Simulation summary

## cubic InN, P on the In site, 1 of 16 replaced
DFT-LDA results
theoretical gap between filled and empty levels: 0.000 eV

## hexagonal Sc3FeGa3Sn2(10-10) surface (P-62m), 6.0-Å-thick slab
DFT (PBEsol) results
work function: 4.1 eV

## tetragonal Ta4VMo (I4/mmm)
r2SCAN meta-GGA results
volume: 17 Å³/atom

## tetragonal Sr8Ca(001) surface (I4/mmm), 5.9-Å-thick slab
HSE06 hybrid DFT results
theoretical band gap: 0.0 eV

## monoclinic Na2LaYTe2S2 (P2/m)
optB88-vdW results
remark: doubtful
hole mass (harmonic mean over directions): 0.516 m_e

## orthorhombic CsYZnTe3 (Cmcm)
r2SCAN meta-GGA results
lattice constant a: 4.421 Å
lattice constant b: 17.10 Å
lattice constant c: 11.73 Å
observed: a = 4.386, b = 16.712, c = 11.61 Å (153 K, diffraction, on the paper's own axes)

## tetragonal Y2Sc2Ge2N (I4/mmm)
r2SCAN meta-GGA results
volume: 20 Å³/atom

## monoclinic ordered Sr1.75Ca0.25Sb0.5As0.5 (C2), mid pair
r2SCAN meta-GGA results
density of states within about 0.4 eV of the Fermi level: 0.457 states/eV per atom
interaction energy of the pair (negative for attraction): -0.011 eV

## InBNP (Cm), (010) surface, 6.0 Å film
vdW-DF2 results
remark: doubtful: it includes the strain energy of another functional's geometry
surface energy: -0.4 J/m2

## GdH3 (P-3c1), neutral Li interstitial, 24-atom cell
PBEsol+U results
remark: doubtful
spin polarisation near the Fermi level: 19.47 %

## trigonal Mg2NiO3 (P-3m1), neutral O vacancy (next to 3 Mg and 3 Ni), supercell size: 54 atoms
HSE06 hybrid DFT results
theoretical gap between filled and empty levels: 1.619 eV
net spin moment of the cell: 18 μB
largest spin moment on one atom: 1.731 μB

## Pt3Si (C2/m), (110) surface, 4.5 Å film
HSE06 hybrid DFT results
remark: doubtful: it includes the strain energy of another functional's geometry
surface energy: 1.5 J/m2